Computed values

1. CoCl2, sheet: HSE06 calculated band gap 3.90 eV
2. AsSb3Se2Te4 (R3m): MACE-MPA-0+D3(BJ) (machine-learned potential) shear modulus (Hill average) 19.11 GPa, Young's modulus (Hill average) 49.52 GPa, elastic constant C11 72.87 GPa, elastic constant C12 27.05 GPa, elastic constant C13 30.04 GPa, elastic constant C33 49.32 GPa
3. hexagonal Al2AgCu (P-6m2, No. 187): PET-OMat-S (machine-learned potential) elastic constant C44 41.57 GPa, Poisson's ratio (Hill average) 0.349, longitudinal speed of sound in a polycrystal 4.910 km/s, transverse speed of sound in a polycrystal 2.367 km/s, elastic Debye temperature 319.5 K
4. cubic WRuSi (F-43m, No. 216): PBEsol (remark: without LO-TO splitting) top optical phonon 319 cm-1
5. orthorhombic GeSi2O6 (C222, No. 21), -1.5% biaxial strain parallel to (001): PBE mean electron mass 0.54 m_e
6. orthorhombic ordered In0.25Ga0.25Al0.5Sb (Amm2, No. 38): PBEsol volume 30.4 Å³/atom
7. KFeSi2O6 (C2/c): PBE+U largest spin moment on one atom 4.340 μB
8. tetragonal ZrNbN2 (P4/mmm, No. 123): PBEsol volume 11.1 Å³/atom
9. tetragonal CoFePt3Ni3 (P-4m2, No. 115): MS2 (remark: doubtful: it includes the strain energy of another functional's geometry) energy of formation -0.18 eV/atom
10. rocksalt TiC, pressurized to 10 GPa: r2SCAN volume 9.8 Å³/atom; vs lab value: TiC (Fm-3m) at ambient pressure: volume 10.13 Å³/atom (diffraction)
11. Ag2CuAl (P3m1), at 2.5 GPa: EAM (force field) volume 15.5 Å³/atom
12. tetragonal RuPtIr4Si6 (I-42m, No. 121): PET-OMat-S (machine-learned potential) (remark: doubtful: it relaxed to a cell whose proportions differ from the given one's by over 8%) volume 15.9 Å³/atom
13. hexagonal ordered W0.5Mo0.5B2 (P6_3mc, No. 186): SCAN density of states within about 0.4 eV of the Fermi level 0.269 states/eV per atom
14. CaGaGeH (P3m1), +1% biaxial strain in the (0001) plane: PBE energy relative to the unstrained cell 1.650 meV/atom, mean in-plane stress, positive in tension 1.522 GPa
15. rhombohedral ordered InGa0.5Al0.5O3 (R3, No. 146): PBE+D3 (remark: doubtful) hole mass (harmonic mean over directions) 1.975 m_e
16. trigonal ordered CuAl0.5Ga0.5O2 (P-3m1, No. 164): PBE shear modulus (Hill average) 67.83 GPa, Young's modulus (Hill average) 178.1 GPa, elastic constant C11 250.1 GPa, elastic constant C12 77.00 GPa, elastic constant C13 88.21 GPa
17. Pb2CGe (R3m), on the lattice of Sn2CGe: PBEsol density of states within about 0.2 eV of the Fermi level 0.212 states/eV per atom, mean Fermi velocity 5.526 10⁵ m/s
18. Sr2ZrSnO6 (P4mm): PBEsol energy of formation -2.85 eV/atom
19. hcp Ti, +0.8% biaxial strain parallel to (0001): LDA density of states within about 0.2 eV of the Fermi level 1.060 states/eV per atom, energy relative to the unstrained cell 1.338 meV/atom, mean in-plane stress, positive in tension 1.718 GPa
20. fcc Co: r2SCAN density of states within about 0.2 eV of the Fermi level 0.659 states/eV per atom, mean Fermi velocity 5.419 10⁵ m/s, spin polarisation near the Fermi level -60.55 %, largest spin moment on one atom 1.965 μB; vs lab value: Co (cubic close-packed (fcc), nanocrystalline, Fm-3m): ordered moment 1.8 μB (film, 21.6 nm, for Co, 300 K, SQUID magnetometry)
21. MgO, pressurized to 9 GPa: rSCAN calculated smallest direct gap 6.124 eV; vs lab value: MgO (Fm-3m) at ambient pressure: band gap 7.8 eV
22. trigonal YLuO3 (P3m1, No. 156): HSE06@PBE calculated smallest direct gap 6.268 eV
23. CdMnCl4, two-dimensional structure, uniaxial strain ε_yy = +1%, y in-plane and ⊥ shortest lattice vector: HSE06 net moment 0.83 μB/atom
24. tetragonal PtCd3Se3Te (P4/mmm, No. 123): PET-OMat-S (machine-learned potential) energy of formation -0.27 eV/atom